Simulation summary

Compound & Symmetry & Case & lab value & Functional & Remark & Result \\
\hline
γ-MnS & P63mc & - & MnS (amorphous): formation enthalpy -1.11 eV/atom (298 K, precipitated) & r2SCAN+rVV10 & - & E$_{form}$ -1.10 eV per atom \\
Co$_4$Fe$_3$Ga & Im$\bar{3}$m & (321) surface plane & - & r2SCAN & - & specific surface energy 2.76 J/m^2 \\
CNi$_3$ & R$\bar{3}$c & (11$\bar{2}$3) surface plane, no spin & - & r2SCAN & - & specific surface energy 2.08 J/m^2 \\
HfO$_3$V & Pna2$_1$ & - & - & r2SCAN+U & - & mean atomic volume 11.3 Å^3/atom \\
GeLi$_2$Se$_3$ & Cc & - & - & ensemble Monte Carlo (on r2SCAN's valleys corrected by HSE06) & - & longitudinal electron mobility (∥ E, Monte Carlo) 140 cm²/(V s) \\
tetragonal Hf₄ReOsRh₂ & P4/mmm & - & - & r2SCAN, with independent particles & - & extinction coefficient k of the film at 193 nm 2.50; film refractive index at 193 nm 2.03; layer thickness d (OD = 3, λ = 193 nm) 42 nm \\
B$_2$CoCrO$_6$ & C2/c & - & - & r2SCAN+U & - & E$_{form}$ -2.14 eV per atom \\
Fe$_3$Gd$_2$Ni$_7$ & Cmmm & - & - & r2SCAN & - & largest atomic magnetic moment 7.20 Bohr magnetons; spontaneous magnetization 0.22 T; absolute value of the spin polarization at E$_F$ 65 %; energy gain of the FM state over the most stable alternative spin configuration -41 meV per magnetic atom \\
MgTe$_2$Zn & P$\bar{4}$m2 & (100) surface plane & - & r2SCAN+rVV10 & - & specific surface energy 0.44 J/m^2 \\
α-BrNTi & - & - & - & Boltzmann equation in r2SCAN+rVV10 & - & off-diagonal fraction κ$_{OD}$/κ$_L$ at 300 K (BTE, r2SCAN) 2.00 %; r2SCAN Boltzmann-transport lattice thermal conductivity anisotropy (highest/lowest direction) at 300 K 14.53; lattice thermal conductivity along the least conductive direction at 300 K (BTE, r2SCAN) 1.21 W/mK; mean fractional phonon linewidth at T = 300 K from r²SCAN Boltzmann transport calculations 2.00 %; r²SCAN+rVV10 κ$_l$,avg at T = 300 K 10.08 W/mK \\
Ca$_2$FGa$_2$GeInO$_{12}$Si$_2$ & P2$_1$/m & - & - & r2SCAN & - & mean atomic volume 11.9 Å^3/atom \\
C$_3$Nb$_2$Sc$_2$ & P4/mmm & (100) surface plane & - & r2SCAN & - & specific surface energy 1.46 J/m^2 \\
Ga$_4$InN$_5$ & I$\bar{4}$m2 & temperature: 300 & Ga4InN5 (alloy, P63mc): thermal conductivity 4.7 W/(m K) (film, doped, 125 nm, along c, 295 K, time-domain thermoreflectance) & r2SCAN & - & c-axis lattice thermal conductivity at 300 K from the Boltzmann transport equation with r2SCAN 57.20 W/mK \\
Au$_3$Dy$_3$Sb$_4$ & I$\bar{4}$3d & - & - & r2SCAN, Reuss's bound at 300 K & - & bulk modulus (Reuss bound) at 300 K calculated with r²SCAN 84.2 GPa \\
Sr2RhO4 & I41/acd & - & - & r2SCAN & the magnetic order is undecided & net magnetic moment μ 0.14 μB per atom \\
GaN & - & - & electronic permittivity 5.35 (wurtzite, high-frequency) & HSE06, on the structure from r2SCAN & - & ε$_∞$ (HSE06) 5.13 \\
GeSi$_3$ & P$\bar{4}$m2 & - & - & r2SCAN+rVV10 & - & E$_{form}$ 0.01 eV per atom \\
trigonal LaGeTaO₆ & P312 & - & - & r2SCAN & - & static dielectric constant 22.3 \\
BiLuO$_3$ & R$\bar{3}$ & - & - & HSE06 & - & E$_{form}$ -2.32 eV per atom \\
Li$_4$Tl(CN$_2$)$_2$(NH$_2$) & Cmm2 & - & - & HSE06 with spin-orbit coupling & - & fraction of the CBM spin texture along a single axis (HSE06) 65 %; HSE06 spin splitting at the conduction band minimum 0.000 meV; bandgap calculated using HSE06 with SOC 3.04 eV; uniaxial share of the spin texture around the valence band maximum, calculated with HSE06 93 %; VB-edge spin splitting Δ$_v$ from HSE06 14 meV; HSE06 linear spin-splitting constant α$_{VBM}$ 0.17 eV Å \\
tetragonal N$_3$Nb$_4$ & - & - & - & phonons alone in r2SCAN, at 300 K & - & electron MFP at 300 K from r²SCAN 3.4 nm \\
Ga$_2$MoSnTa$_8$ & Cccm & (010) surface plane & - & r2SCAN & - & specific surface energy 2.05 J/m^2 \\
Ag$_6$Cu$_2$Si$_2$Zn$_3$ & I$\bar{4}$3m & - & - & r2SCAN, quasi-harmonic to first order & - & average linear CTE at 300 K (r2SCAN) 20.7 ×10⁻⁶ K⁻¹; mode-averaged Grüneisen parameter at 300 K calculated with the r²SCAN functional 2.52; α$_V$ B$_T$ (300 K, r²SCAN) 6.60 MPa/K \\
Fe5Te4 & P4mm & - & - & r2SCAN & - & largest atomic magnetic moment 2.99 Bohr magnetons; spontaneous magnetization 0.00 T; absolute value of the spin polarization at E$_F$ 0.00 %; energy gain of the FM state over the most stable alternative spin configuration -76 meV per magnetic atom \\
BRu & P$\bar{6}$m2 & spin-orbit: if heavy & - & r2SCAN & - & resistivity of a square wire of width 8 nm at 300 K 11.1 uOhm cm \\
MoNb$_2$O$_8$ & P2$_1$/c & - & - & HSE06, on the structure from r2SCAN+rVV10, of the electrons alone, at long wavelengths & - & HSE06 birefringence 0.250; refractive index n (HSE06) 2.576 \\
Ca$_3$O$_4$Y & I4/mmm & (100) surface plane & - & r2SCAN & - & specific surface energy 0.68 J/m^2 \\
Cs$_3$MoNb$_3$Te$_8$ & P6$_3$/mmc & - & - & HSE06 & - & computed electronic band gap 0.92 eV \\
Sr2PaP3 & C2/m & no spin & - & r2SCAN+rVV10 & - & mean atomic volume 26.6 Å^3/atom \\
Li3CrF6 & Pna21 & - & - & r2SCAN+U & - & E$_{form}$ -3.15 eV per atom \\
InOTi$_3$ & Pm$\bar{3}$m & - & - & r2SCAN & - & E$_{form}$ -1.25 eV per atom \\
Sr3NiO4 & Pnma & - & - & r2SCAN+rVV10 & - & net magnetic moment μ 0.00 μB per atom \\